Simulation summary

When orthorhombic Ta2NbN3 (Ima2, orthorhombic) is calculated with MACE-MPA-0 (machine-learned potential), the formation energy is -1.02 eV per atom.
When orthorhombic WSb2 (Fdd2, orthorhombic) is calculated with LAK (remark: doubtful: it includes the strain energy of another functional's geometry), the formation energy is 0.47 eV per atom.
When orthorhombic Pb2ZrSnO6 (Amm2, orthorhombic) is calculated with DFT-r2SCAN (remark: doubtful: it includes the strain energy of another functional's geometry), the formation energy is -2.23 eV per atom.
We ran MACE-MPA-0 (machine-learned potential) on orthorhombic InCuO (Aem2, orthorhombic) and found that its formation energy is -0.56 eV per atom.
We ran DFT-PBE on monoclinic Pt2PdNiSi4 (Pm, monoclinic) and found that its formation energy is -0.60 eV per atom.
We ran PW91 on rutile NbO2 (P42/mnm, tetragonal) (remark: doubtful: it includes the strain energy of another functional's geometry) and found that its formation energy is -2.63 eV per atom. Experiment gives it a formation enthalpy of -797 kJ/mol (rutile type).
When trigonal HfSi3C2Ge2 (P3m1, trigonal) is calculated with DFT-PBE, the formation energy is 0.14 eV per atom.
When tetragonal Ba4Zr3SnO12 (P4/mmm, tetragonal) is calculated with revTPSS (remark: doubtful: it includes the strain energy of another functional's geometry), the formation energy is -3.10 eV per atom.
When tetragonal DyNi2Sb2 (P4/nmm, tetragonal) is calculated with DFT-PBE, the formation energy is -0.56 eV per atom.
When monoclinic In2Ga2As3Sb (Pm, monoclinic) is calculated with DFT-PBE, the formation energy is -0.20 eV per atom.
When orthorhombic CrMnBi2 (Pnnm, orthorhombic) is calculated with SevenNet-l3i5 (machine-learned potential), the formation energy is 0.24 eV per atom.
We ran PBE+rVV10L on trigonal PtOTe (P3m1, trigonal) and found that its formation energy is -0.29 eV per atom.
When Y4AgHg2Cd (R-3m) is calculated with r²SCAN+SOC (remark: doubtful: it includes the strain energy of another functional's geometry), the formation energy is -0.54 eV per atom.
We ran DFT-PBEsol on VW2Ge3Si3 (Cm) and found that its formation energy is -0.27 eV per atom.
When T2-MgAl2C2 is calculated with revPBE, the formation energy is -0.10 eV per atom.
When orthorhombic GeTiO4 (Cmmm, orthorhombic) is calculated with SevenNet-l3i5+D3(BJ) (machine-learned potential), the formation energy is -2.39 eV per atom.
We ran DFT-PBEsol on monoclinic AlIn3N2As2 (Pm, monoclinic) and found that its formation energy is -0.18 eV per atom.
When trigonal CuInI4 (P-3m1, trigonal) is calculated with DFT (LDA), the formation energy is -0.57 eV per atom.
We ran PET-OMat-S (machine-learned potential) on hexagonal CdTe (P63/mmc, hexagonal) and found that its formation energy is -0.33 eV per atom. Experimentally, CdTe (F-43m) has a formation enthalpy of -100 kJ/mol (metal solution calorimetry).
When trigonal Hg2Cd4Se5Te (P3m1, trigonal) is calculated with SCAN (remark: doubtful: it includes the strain energy of another functional's geometry), the formation energy is -0.50 eV per atom.
We ran DFT (LDA) on rhombohedral InPbTe (R-3m, rhombohedral) and found that its formation energy is -0.03 eV per atom.
When InGaSSe (Cm) is calculated with DFT (LDA) (remark: doubtful: it includes the strain energy of another functional's geometry), the formation energy is -0.53 eV per atom.
We ran SevenNet-l3i5 (machine-learned potential) on defect chalcopyrite ZnGa2S4 and found that its formation energy is -0.74 eV per atom.
We ran DFT-PBEsol on tetragonal Sc2Pd3Al3 (P-4m2, tetragonal) and found that its formation energy is -0.69 eV per atom.
When trigonal YScAlN3 (P3m1, trigonal) is calculated with DFT-PBE (remark: doubtful: it includes the strain energy of another functional's geometry), the formation energy is -1.46 eV per atom.
When Ga4Al3N7 (R3m) is calculated with DFT (LDA) (remark: doubtful: it includes the strain energy of another functional's geometry), the formation energy is -1.35 eV per atom.
When monoclinic MgCdCl4 (P2/m, monoclinic) is calculated with PET-OMat-S+D3(BJ) (machine-learned potential), the formation energy is -1.74 eV per atom.
We ran DFT-PBE on ScFe3O6 (R3) and found that its formation energy is -1.81 eV per atom.
We ran DFT-PBE on spinel MgRh2O4 and found that its formation energy is -1.39 eV per atom.
When tetragonal Ni3Cu3Al2 (P-4m2, tetragonal) is calculated with DFT-PBEsol, the formation energy is -0.35 eV per atom.
When rhombohedral ZnHfO3 (R3c, rhombohedral) is calculated with DFT-PBEsol, the formation energy is -2.73 eV per atom.
We ran DFT-PBEsol on rhombohedral Sc2InAl2N5 (R3m, rhombohedral) and found that its formation energy is -1.23 eV per atom.